GGA-PBE predicts that O6 Pb1 Sr2 Ti1 (Amm2) (remark: doubtful) has a volume of 14.4 Å³/atom. r2SCAN+D3(BJ) gives alpha-cristobalite SiO2 (P4_12_12) a volume of 13.6 Å³/atom. Experimentally, it has a volume of 14.36 Å³/atom (301 K, diffraction). GGA-PBEsol predicts that Co4 Ir1 Pd1 Pt2 (P2/m) has a volume of 12.9 Å³/atom. PET-OMAD-S (machine-learned potential) gives Ta3AlC2 (P63/mmc) a volume of 13.1 Å³/atom. As measured, Ta3AlC2 (P63/mmc) has a volume of 13.32 Å³/atom (293 K, diffraction). PET-MAD-S 1.6 (machine-learned potential) gives hexagonal diamond Sn (P6_3/mmc) a volume of 35.5 Å³/atom. Experiment gives Sn (I41/amd) a volume of 27.06 Å³/atom (298 K, diffraction). GGA-PBE gives chalcopyrite AgGaS2 (relaxed from I-42d) a volume of 22.1 Å³/atom. Experimentally, AgGaS2 (I-42d) has a volume of 21.30 Å³/atom (diffraction). revPBE+D3(BJ) predicts that Ca3BaO (Pm-3m) has a volume of 29.3 Å³/atom. LDA predicts that Co (Fm-3m) has a volume of 10.1 Å³/atom. In experiments on it, the volume is 11.17 Å³/atom (diffraction).